DFT results

crystal; space group; system; experimental value; method; result
cubic Sc11Ru4; Fm-3m; (100) face; -; r2SCAN; surface energy 1.6 J/m²
monoclinic Cu2ZnSiTe3S; Cm; -; -; Boltzmann equation in r²SCAN; "share of the lattice thermal conductivity that is tunnelling between modes at 300 K by the Boltzmann equation in r2SCAN 1.18 %; ratio of the best direction's lattice thermal conductivity to the worst's at 300 K by the Boltzmann equation in r2SCAN 1.18; lattice thermal conductivity in its worst direction at 300 K by the Boltzmann equation in r2SCAN 5.47 W/(m K); mean width of the phonons, as a share of their frequency, at 300 K by the Boltzmann equation in r2SCAN 1.73 %; mean lattice thermal conductivity at 300 K by the Boltzmann equation in r2SCAN 5.98 W/(m K)"
inverse trirutile Cr2WO6; -; -; -; Boltzmann equation in r²SCAN+U; "share of the lattice thermal conductivity that is tunnelling between modes at 300 K by the Boltzmann equation in r2SCAN+U 1.36 %; mean width of the phonons, as a share of their frequency, in r2SCAN+U at 300 K 0.8 %"
tetragonal U2RuC2; I4/mmm; (112) face; -; r2SCAN; surface energy 1.8 J/m²
orthorhombic NbNiAs2; Pnma; (102) face, no spin; -; r2SCAN; surface energy 1.3 J/m²
cubic Pd7Au; Fm-3m; -; -; r2SCAN; energy of formation 0.0 eV per atom
AgBiCr2O8; I-4; -; -; HSE06+D3; calculated band gap 2.7 eV
Pt; -; -; volume 15.08 Å³/atom (diffraction); r²SCAN+rVV10; volume 15 Å³ per atom
Ba2NiZn; R3m; -; -; r²SCAN+rVV10; net moment 0.0 μB per atom
Li4V7O12; C2/m; -; -; HSE06, on the structure from r²SCAN+U; electronic permittivity 4.83
rhombohedral Mg3MoO6; R-3; -; -; HSE06; calculated band gap 3.8 eV
tetragonal PtZn3; I4/mmm; -; -; r2SCAN; energy of formation -0.4 eV per atom
Cu2CdSnTeS3; Cm; temperature: 300; -; r2SCAN; lattice thermal conductivity along c at 300 K by the Boltzmann equation in r2SCAN 4.23 W/(m K)
HgGa4Sb4Te; Cm; -; -; r2SCAN; "shear modulus 29 GPa; Young's modulus 72 GPa"
Sr5In3; I4/mcm; -; -; phonons alone in r²SCAN, at 300 K; mean free path of electrons at 300 K in r2SCAN 4.4 nm
pre-perovskite PbTiO3; I4/m; -; -; HSE06; calculated least direct gap 3.45 eV